Simulation summary

* ordered Ta₀.₅Nb₀.₅Si₂ [Cm]: PBEsol volume 15.9 Å³/atom
* ordered Ga₀.₂Al₀.₈P₀.₂Sb₀.₈ [R3m]: r²SCAN energy of formation -0.30 eV/atom
* ScLuNa₂SeS₃ [Pm]: AM05 hole mass (harmonic mean over directions) 0.464 m_e
* ZrPbSc₂O₆ [R3]: SevenNet-0 (machine-learned potential) shear modulus (Hill average) 55.08 GPa, Young's modulus (Hill average) 145.5 GPa, elastic constant C11 242.1 GPa, elastic constant C12 124.1 GPa, elastic constant C13 85.27 GPa, elastic constant C33 173.4 GPa
* Ru₆ZrP₄ [P6̄m2]: MS-B86bl volume 13.6 Å³/atom
* cobalt phosphosulphide [Pmn2₁], uniaxial strain ε = -2% along [100]: LDA energy relative to the unstrained cell 4.345 meV/atom, uniaxial stress, positive in tension -5.315 GPa
* NiLaSc₂ [P4mm]: PBEsol bulk modulus 60 GPa
* Nb2MnRu [Fm-3m]: LDA (remark: doubtful) density of states within about 0.2 eV of the Fermi level 0.982 states/eV per atom
* Nb2GaC MAX phase [P63/mmc]: r²SCAN resistivity from phonons at 300 K (in the basal plane) 18.68 μΩ cm, resistivity from phonons at 300 K (along c) 52.81 μΩ cm, electron-phonon coupling constant λ 0.427, electrons' mean free path at 300 K 5.962 nm
* elemental silicon [Ia3̄], (111) biaxial strain, ε = +0.5%: LAK volume 18.8 Å³/atom; vs observed: unstrained Si (Ia-3): volume 18.26 Å³/atom (diffraction)
* Ca2Sn3O8 [C2/m]: r²SCAN (remark: without LO-TO splitting) top optical phonon 629 cm-1
* ZnHgMg₄O₆ [P3̄m1]: SevenNet-0+D3(BJ) (machine-learned potential) volume 10.2 Å³/atom
* K2TlTaSe4 [I-42m]: r²SCAN mean electron mass 1.06 m_e
* Zn₆S₂TeSe₃ [P1], uniaxial strain ε = -0.75% along [001]: PBEsol static permittivity 10.3
* Ca₄As₂HI [R3̄m]: HISS computed smallest direct gap 2.814 eV
* ordered Cs₂CaTe₁.₅S₀.₅ [Cm], +3% shear, axes [001] and [010]: PBEsol lowest optical phonon at the zone centre (negative if imaginary) 23.42 cm⁻¹, mean electronic relative permittivity 3.993, long-wavelength refractive index (mean over directions) 1.998
* Ag₂SrS₂ [P3̄m1]: PBEsol volume 21.3 Å³/atom
* Rb2HfBr4I2 [C2/m]: LDA (remark: doubtful: it includes the strain energy of another functional's geometry) energy of formation -1.77 eV/atom
* Ga2AlN2P [Imm2]: HSE06 computed band gap 1.08 eV
* SnInCu₁₀ [C2/m]: PBEsol (remark: without LO-TO splitting) top optical phonon 240 cm-1
* InAu₃AgLa [R3m]: HSE06 (remark: doubtful: the cell and its end members may not have kept one structure) energy of mixing from LaAg4In and LaAu4In in the F-43m structure -20.89 meV/atom
* Al₃YC₃ [P6₃/mmc]: HSE06 computed band gap 0.61 eV
* ordered AlP₀.₂₅As₀.₅Sb₀.₂₅ [I4̄]: r²SCAN volume 23.8 Å³/atom
* Ga₄AgCuAs₂Te₄ [C222]: WC volume 26.8 Å³/atom